First-principles data

## VAl2B2O7 [R32, #155], W_V, 1 of 4 replaced
r2SCAN results
calculated widest band gap in the vicinity of the Fermi level: 0.968 eV
calculated gap between the highest occupied and lowest unoccupied levels: 0.625 eV

## SrY2O4 [Cmcm], Ca substituting for Sr, 1 in 4
HSE06 results
calculated widest band gap in the vicinity of the Fermi level: 4.710 eV
calculated gap between the highest occupied and lowest unoccupied levels: 4.710 eV
measured: undoped SrY2O4 (Pnma): band gap = 6.1 eV (vacuum-ultraviolet reflectance)

## MnPt3O8, Cr_Pt in a sheet, 1 of 9 replaced
HSE06 results
remark: doubtful
calculated widest band gap in the vicinity of the Fermi level: 1.499 eV

## BaGe3Se4 [Pm, #6], P_Se (site 4 of 4), 1 of 16 replaced
HSE06 results
remark: doubtful: the cells may differ in a second way, such as a distortion that only some of them made, so their differences needn't come from the stated change
calculated widest band gap in the vicinity of the Fermi level: 0.821 eV
calculated gap between the highest occupied and lowest unoccupied levels: 0.000 eV

## hexagonal perovskite barium nickelate, Cu_Ni, 1 of 6 replaced
M06-SX results
remark: doubtful
calculated widest band gap in the vicinity of the Fermi level: 1.522 eV

## reidite (zirconium orthosilicate) [I41/a, #88]
DD-RSH-CAM results
calculated widest band gap in the vicinity of the Fermi level: 7.567 eV
calculated gap between the highest occupied and lowest unoccupied levels: 7.567 eV
measured: ZrSiO4 (body-centred tetragonal, I41/amd): band gap = 6.5 eV (approximate experimental value)

## Fr2ZnSe2 [Ibam, #72], V_Se[0], 30-atom supercell
HSE06 results
calculated widest band gap in the vicinity of the Fermi level: 1.701 eV
calculated gap between the highest occupied and lowest unoccupied levels: 1.701 eV

## HgMnO3 [R-3, #148], Mn_Hg[0], 30-atom supercell
r2SCAN+rVV10 results
calculated widest band gap in the vicinity of the Fermi level: 1.104 eV
calculated gap between the highest occupied and lowest unoccupied levels: 1.104 eV

## Al5P4Sb [Cm, #8], Ga_Al (site 5 of 5), 1 of 25 replaced
r2SCAN results
calculated widest band gap in the vicinity of the Fermi level: 0.961 eV
calculated gap between the highest occupied and lowest unoccupied levels: 0.961 eV

## Sn3GeO8 [Immm, #71], Ge_Sn[0] (site 1 of 2), 24-atom supercell
HSEsol results
calculated widest band gap in the vicinity of the Fermi level: 2.294 eV
calculated gap between the highest occupied and lowest unoccupied levels: 2.294 eV

## CsNiC2N2Cl [I4/mmm, #139]
HSE06 results
calculated widest band gap in the vicinity of the Fermi level: 3.320 eV
calculated gap between the highest occupied and lowest unoccupied levels: 3.320 eV
maximum atom-resolved spin moment: 1.575 Bohr magnetons

## Cd7S3Se2Te2 [Imm2, #44]
HSE06 results
calculated widest band gap in the vicinity of the Fermi level: 1.262 eV
calculated gap between the highest occupied and lowest unoccupied levels: 1.262 eV

## orthorhombic strontium stannate [Pnma, #62], Ag_Sr, 1 of 8 replaced
r2SCAN+D3(BJ)-ATM results
calculated widest band gap in the vicinity of the Fermi level: 2.081 eV
calculated gap between the highest occupied and lowest unoccupied levels: 0.404 eV
measured: undoped SrSnO3 (orthorhombic, Pnma): optical gap = 3.88 eV (powder, UV-Vis reflectance)

## MgZn3S4 [P-43m, #215], Cu_Zn, 1 of 12 replaced
r2SCAN results
calculated widest band gap in the vicinity of the Fermi level: 2.628 eV
calculated gap between the highest occupied and lowest unoccupied levels: 0.000 eV
measured: Zn0.75Mg0.25S (alloy, P63mc): band gap = 3.95 eV (film, 300 K, optical transmission)

## Ga3Al3As5Sb [Pm, #6], Pb_Al (site 1 of 3), 1 of 12 replaced
LAK results
calculated widest band gap in the vicinity of the Fermi level: 0.758 eV
calculated gap between the highest occupied and lowest unoccupied levels: 0.000 eV

## Mg2NiO4 [Imma, #74], Au_Ni, 1 of 8 replaced
HSE06 results
calculated widest band gap in the vicinity of the Fermi level: 0.427 eV
calculated gap between the highest occupied and lowest unoccupied levels: 0.320 eV
M_tot per cell: 1 Bohr magnetons
maximum atom-resolved spin moment: 0.696 Bohr magnetons

## IGZO [R3m, #160]
r2SCAN+D3(BJ)-ATM results
calculated widest band gap in the vicinity of the Fermi level: 1.789 eV
calculated gap between the highest occupied and lowest unoccupied levels: 1.789 eV
measured: InGaZnO4 (R-3m): band gap = 3.27 eV (powder, optical gap)

## BiSb2GaSe6, neutral Se-on-Sb antisite (6-fold site) in a sheet, 20-atom cell
LDA results
calculated widest band gap in the vicinity of the Fermi level: 0.307 eV
calculated gap between the highest occupied and lowest unoccupied levels: 0.000 eV

## SiSe2 [P21/c], Sn substituting for Si (site 2 of 2), 1 in 8
HSE06+D3 results
calculated widest band gap in the vicinity of the Fermi level: 2.815 eV
calculated gap between the highest occupied and lowest unoccupied levels: 2.815 eV
measured: undoped SiSe2 (phase not stated): band gap = 2.4 eV

## YScIn2N4 [Cmmm, #65]
r2SCAN results
calculated widest band gap in the vicinity of the Fermi level: 0.431 eV
calculated gap between the highest occupied and lowest unoccupied levels: 0.431 eV

## Ga4P3As [I-42m, #121], Zn_Ga, x_Zn = 12.5%
PBEsol results
calculated widest band gap in the vicinity of the Fermi level: 1.033 eV
calculated gap between the highest occupied and lowest unoccupied levels: 0.000 eV
measured: GaP0.75As0.25 (alloy, F-43m): band gap = 2.12 eV (300 K, indirect, single-crystal epitaxial film, optical measurement)

## BaThP2O8 [C2/c], neutral O vacancy (site 2 of 4), 48-atom cell
AM05 results
calculated widest band gap in the vicinity of the Fermi level: 3.572 eV
calculated gap between the highest occupied and lowest unoccupied levels: 3.572 eV

## Sn5O6 [P21/c, #14]
HSE06 results
calculated widest band gap in the vicinity of the Fermi level: 2.145 eV
calculated gap between the highest occupied and lowest unoccupied levels: 2.145 eV

## In5Ga2P7 [R3m], Al substituting for Ga (site 2 of 2), 1 in 6
HSE06 results
calculated widest band gap in the vicinity of the Fermi level: 1.467 eV
calculated gap between the highest occupied and lowest unoccupied levels: 1.467 eV